Computed values

HSE06 hybrid DFT run on K2Tc3Se6 in C2/c finished: calculated lowest direct bandgap = 1.61 eV, calculated band gap including spin-orbit coupling = 1.58 eV
HSE06 hybrid DFT run on CuAu-ordered GaAlN2 in P-4m2 finished: calculated lowest direct bandgap = 4.17 eV, calculated band gap including spin-orbit coupling = 4.16 eV
HSE06 hybrid DFT run on K2CuMnBr6 in I4/m, tetragonal finished: calculated lowest direct bandgap = 1.34 eV
HSE06 hybrid DFT run on Li2TiOsO6 in R3, rhombohedral finished: calculated lowest direct bandgap = 1.05 eV
HSE06 hybrid DFT run on CdGe2Br6 in C2/m, monoclinic finished: calculated lowest direct bandgap = 3.30 eV, calculated band gap including spin-orbit coupling = 3.20 eV
HSE06 hybrid DFT run on Rb2PuI4Br2 in C2/m, monoclinic finished: calculated lowest direct bandgap = 1.55 eV
HSE06 hybrid DFT run on Ce6BO6N3 in P21, monoclinic finished: calculated lowest direct bandgap = 0.59 eV
GW (G0W0@r2SCAN) run on RbNaO in P4/nmm, tetragonal finished: calculated lowest direct bandgap = 4.68 eV, VBM quasiparticle weight Z = 0.74, CBM quasiparticle weight Z = 0.84, calculated band gap including spin-orbit coupling = 4.55 eV, calculated lowest direct bandgap including spin-orbit interaction = 4.67 eV
HSE06 hybrid DFT run on SnS in P4/m, tetragonal finished: calculated lowest direct bandgap = 1.34 eV, calculated band gap including spin-orbit coupling = 1.19 eV, calculated lowest direct bandgap including spin-orbit interaction = 1.33 eV [experimental value: SnS (Pnma): band gap 1.06 eV (single crystal, 300 K, indirect, XPS and IPES); SnS (alpha-SnS, orthorhombic Pnma): smallest direct gap 1.3 eV (single crystal, 300 K, spectroscopic ellipsometry)]
r2SCAN meta-GGA run on Th4PaO10 in I4/m, tetragonal finished: calculated lowest direct bandgap = 0.62 eV, calculated band gap including spin-orbit coupling = 0.37 eV
HSE06 hybrid DFT run on FrSbCl6 in C2/c, monoclinic finished: calculated lowest direct bandgap = 3.40 eV, calculated band gap including spin-orbit coupling = 3.38 eV, calculated lowest direct bandgap including spin-orbit interaction = 3.38 eV
HSE06 hybrid DFT run on PrPtF7 in P21/c, monoclinic (remark: 4f levels left out) finished: calculated lowest direct bandgap = 4.76 eV, calculated band gap including spin-orbit coupling = 4.52 eV, calculated lowest direct bandgap including spin-orbit interaction = 4.53 eV